First-principles data

According to HSEsol, a neutral vacancy on the sulfur sublattice (site 1 of 2) in 4H-ZnS (P63mc) (biaxial ε_∥ = +2.4% on (0001), 32 atoms/cell) has a computed widest band gap in the vicinity of the Fermi level of 2.286 eV and a computed E_LUMO − E_HOMO of 2.286 eV. Experiment gives undoped ZnS (4H, P63mc) a band gap of 3.85 eV.
At the r2SCAN+D3(BJ) level, a 2D sheet of MgSn5O6 (Pmm2) (1-layer) shows an average electron effective mass of 1.49 m0.
At the MACE-MPA-0 (machine-learned potential) level, a neutral Ga vacancy in A15 Mo3Ga (Pm-3n) (32-atom cell, Mo-rich) shows a defect formation energy of 2.2 eV.
According to PET-OMat-S (machine-learned potential), the (010) surface of Ge2SeTe (Cm) (6.1 Å film) has a surface energy per unit area of 0.3 J/m^2.
According to PBEsol, the (100) surface of Ru3Pt (Imm2) (8.1 Å film) has a DOS within ~0.2 eV of E_F of 1.452 states/eV per atom.
At the PBE level, W2Mo2SSe7 (P3m1) shows a computed widest band gap in the vicinity of the Fermi level of 0.776 eV and a computed E_LUMO − E_HOMO of 0.776 eV.
At the PBEsol+D3(BJ) level, a neutral Sb vacancy in In4PAs2Sb (Pmm2) (32-atom cell) (remark: doubtful) shows a total spin moment m_s of the cell of 0.912 Bohr magnetons.
According to PBEsol, a neutral O vacancy (site 2 of 2) in KNbO3 (Amm2) (under -1% of biaxial strain in the (100) plane, 30-atom cell) (remark: doubtful) has a total spin moment m_s of the cell of 0.497 Bohr magnetons and a maximum atom-resolved spin moment of 0.080 Bohr magnetons.
According to PBEsol, ordered ThAs0.25P0.75 (Im-3m) has a DOS within ~0.4 eV of E_F of 0.664 states/eV per atom.
At the revPBE+D3(BJ) level, a 2D sheet of 6R-PbI2 (3-layer) shows an ionization energy of 6.0 eV.
At the PBE level, the (110) surface of NiCuAl2 (P4/mmm) (8.3 Å film) shows an E_vac − E_F of 4.7 eV.
According to BLYP, ordered TiSi0.5Ge0.5 (Pmn21) has a DOS within ~0.2 eV of E_F of 0.367 states/eV per atom.
At the LDA level, a neutral tungsten-on-niobium antisite in WNbSe2Te2 (P3m1) (24-atom cell, chemical potentials of the pure elements) (remark: doubtful: it includes the strain energy of another functional's geometry) shows a defect formation energy of 1.0 eV.
According to LDA, the (10-10) facet of Mg2PtSi (P63/mmc) (film thickness 7.4 Å) (remark: doubtful) has a DOS within ~0.2 eV of E_F of 0.454 states/eV per atom.
According to r2SCAN0, ordered W0.5Mo0.5O3 (Pmn21) has a computed minimum direct band gap of 4.447 eV.
According to PBEsol, KHg2 (Imma) has a cell volume per atom of 30 Å3/atom. Experimentally, it has a volume of 30.55 Å³/atom (diffraction).
According to r2SCAN+rVV10, GeSi4C (P3m1) has a DOS within ~0.4 eV of E_F of 0.082 states/eV per atom.
At the PBE level, boron on the carbon site (site 1 of 2) in epsilon-W2C (1 of 9 replaced) shows a lattice parameter a of 5.265 Å, a c of 4.771 Å, a mean dopant-site bond length (CN = 6) of 2.139 Å and a ΔV/V (per-atom volumes) of 0.508 %.
At the LDA level, SbVSe4 (P2/m) shows a cell volume per atom of 22 Å3/atom.
According to r2SCAN, a thin film exposing the (100) face of GaSb (~11 Å thick, outermost Sb replaced by As) has a DOS within ~0.2 eV of E_F of 0.405 states/eV per atom.
According to PBEsol, SnSi3O8 (C2) has a polycrystalline shear modulus in the Voigt-Reuss-Hill approximation of 23.12 GPa, a Young's modulus (Voigt–Reuss–Hill average) of 41.38 GPa, a v_t (polycrystal) of 2.803 km/s and a θ_D^el of 359.8 K.
According to WC, NbW (Cmme) has a DOS within ~0.2 eV of E_F of 0.649 states/eV per atom.
At the LDA level, the (0001) facet of C40 NbSi2 (film thickness 4.4 Å) shows a DOS within ~0.2 eV of E_F of 0.703 states/eV per atom.
At the r2SCAN level, a neutral vacancy on the oxygen sublattice (site 1 of 2) in ordered Mg0.5Zn0.5SnO3 (R3) (supercell of 40 atoms) shows a computed widest band gap in the vicinity of the Fermi level of 2.082 eV and a computed E_LUMO − E_HOMO of 2.082 eV.
According to rev-vdW-DF2, the (010) facet of TaNb2C3 (Immm) (film thickness 4.4 Å) (remark: doubtful: it includes the strain energy of another functional's geometry) has a surface energy per unit area of 2.0 J/m^2.
At the PBE level, the (11-20) facet of AuAg (P-6m2) (film thickness 7.3 Å) shows a ⟨d_NN⟩ of 2.824 Å, a distance between the top and bottom atomic planes of the slab of 5.730 Å and a minimum distance between any two atoms of 2.793 Å.
According to r2SCAN, the (110) facet of MnCo2Pd (P4mm) (film thickness 7.8 Å) has a DOS within ~0.2 eV of E_F of 0.603 states/eV per atom, a spin polarization near E_F of -48.07 % and a maximum atom-resolved spin moment of 4.162 Bohr magnetons.
At the PBEsol level, a (110) film of WSi2 (about 11 Å thick) shows a DOS within ~0.2 eV of E_F of 0.474 states/eV per atom.
According to PBE, the (100) surface of PdNiGeSi (Pmn21) (5.0 Å film) has a surface energy per unit area of 1.2 J/m^2.
According to PBEsol, the (11-20) facet of ordered Sn0.5Ge0.25Si0.25 (R3m) (6.4-Å-thick slab passivated with hydrogen) has an ionization energy of 4.6 eV.
At the r2SCAN level, the (010) facet of γ-AlH3 (film thickness 7.3 Å) (remark: doubtful: it includes the strain energy of another functional's geometry) shows a surface energy per unit area of 0.3 J/m^2.
At the PBE level, the (110) surface of VCoSi (F-43m) (9.6 Å film) shows a CBM depth below vacuum of 4.4 eV.